Computed values

Compound & Space group & Method & Remark & Computed band gap [eV] & measured \\
\hline
NaPt3P & P4/nmm & DFT-PBEsol & - & 0.00 & - \\
CaSnTe2 & P4/nmm & hybrid DFT (HSE06) & - & 0.89 & - \\
Nb$_3$W & Immm & DFT (r2SCAN) & - & 0.00 & - \\
monoclinic Tm$_2$O$_3$ & - & hybrid DFT (HSE06) & 4f levels left out & 5.77 & Tm2O3 (Ia-3): band gap = 5.4 eV (optical edge) \\
Cd$_2$In$_6$Sn$_2$AsP$_9$ & C2 & hybrid DFT (HSE06) & - & 1.14 & - \\
WMoSe4 & P-6m2 & hybrid DFT (HSE06) & - & 1.47 & Mo0.5W0.5Se2 (monolayer, P63/mmc): optical gap = 1.65 eV (monolayer, 12 K, photoluminescence) \\
TlPbF3 & Pm-3m & hybrid DFT (HSE06) & - & 2.33 & - \\
HfTi$_2$O$_6$ & Pbcn & hybrid DFT (HSE06) & - & 4.50 & - \\
Cd2AsP & P21/c & HSEsol & - & 0.85 & - \\
SrB2O4 & Pccn & G0W0 with spin-orbit coupling & - & 8.67 & - \\
LiZnAlAs$_2$ & P$\bar{4}$m2 & HSEsol & - & 1.79 & - \\
HfSn$_3$O$_8$ & Cmmm & hybrid DFT (HSE06) & - & 3.72 & - \\